r2SCAN+rVV10 run on Mg3Rh2Sb4 (P3m1) finished: energy of formation = -0.46 eV per atom
r2SCAN run on Fe₇Sc₄Si (P3̄m1) finished: energy of formation = -0.28 eV per atom
r2SCAN run on TcMoTaHf₃Ba₆O₁₈ (P4mm) finished: energy of formation = -3.23 eV per atom
r2SCAN+U+rVV10 run on MoCrF₇ (P1̄) finished: energy of formation = -2.84 eV per atom
r2SCAN run on Pd₂Co₅FeN₂ (I4/mmm) finished: energy of formation = -0.05 eV per atom
r2SCAN run on Sn₂Ti₉Si₂C₆ (R3̄m) finished: energy of formation = -0.81 eV per atom
r2SCAN+rVV10 run on LaAsTe (Pnma) finished: energy of formation = -1.52 eV per atom
r2SCAN+U run on PtCuLa₄Ba₂O₁₀ (Cmmm) finished: energy of formation = -2.97 eV per atom
r2SCAN run on PtInSi2 (P-1) finished: energy of formation = -0.33 eV per atom
r2SCAN run on CrAlZn₃N₄ (P2₁/c) finished: energy of formation = -0.49 eV per atom
r2SCAN+U run on Ni3ZrO5 (P21/c) finished: energy of formation = -2.04 eV per atom
r2SCAN+U run on ScFeCuO₄ (P2/m) finished: energy of formation = -2.19 eV per atom
r2SCAN run on ordered RhCd₀.₅Zn₀.₅ (Fm3̄m) finished: energy of formation = -0.21 eV per atom
r2SCAN run on TaZr₂BC₂ (C2/m) finished: energy of formation = -0.91 eV per atom
HSE06+D3 run on NiTe₃O₈ (Ia3̄) finished: energy of formation = -0.84 eV per atom
r2SCAN+rVV10 run on FeNdTe₃ (Cmcm) finished: energy of formation = -0.73 eV per atom
r2SCAN+rVV10 run on CuMgNiCoSe4 (P3m1) finished: energy of formation = -0.55 eV per atom
r2SCAN run on Cd₃Ti₄B₆ (P6̄m2) finished: energy of formation = -0.79 eV per atom
r2SCAN+rVV10 run on Mo₂SnO₅ (P2₁/c) finished: energy of formation = -1.97 eV per atom
r2SCAN+rVV10 run on KSb (P2₁/c) finished: energy of formation = -0.57 eV per atom [measured: formation enthalpy -82.42 kJ/mol (298.15 K, National Bureau of Standards selected value)]
r2SCAN run on W₄HgO₁₂ (Im3̄m) finished: energy of formation = -2.04 eV per atom
HSE06 run on Cu₃Ag₂O₆ (P1̄) finished: energy of formation = -0.22 eV per atom
r2SCAN+U run on CrGa₂O₅ (C2/m) finished: energy of formation = -2.08 eV per atom
r2SCAN run on ordered In₀.₅Ga₁.₅O₃ (P6₃/mcm) finished: energy of formation = -1.81 eV per atom
r2SCAN+U run on LiMn2O4 (P-4m2) finished: energy of formation = -2.06 eV per atom [measured: LiMn2O4 (Fd-3m): formation enthalpy -2.044 eV/atom (298 K)]
r2SCAN+rVV10 run on Sc2Ag3Sb3 (R3c) finished: energy of formation = -0.46 eV per atom
r2SCAN run on Sn₄Pd₅Co₂Sc₄ (P4̄2m) finished: energy of formation = -0.74 eV per atom
r2SCAN run on Pd₄Ni₂Sc (P2₁/m) finished: energy of formation = -0.47 eV per atom
r2SCAN run on CoPdGa3 (P3m1) finished: energy of formation = -0.33 eV per atom
r2SCAN+rVV10 run on InAlSe2S (Cc) finished: energy of formation = -0.91 eV per atom
r2SCAN run on In₃CaGe₄ (P2₁/m) finished: energy of formation = -0.19 eV per atom
r2SCAN run on YSc2Ge (Cmcm) finished: energy of formation = -0.59 eV per atom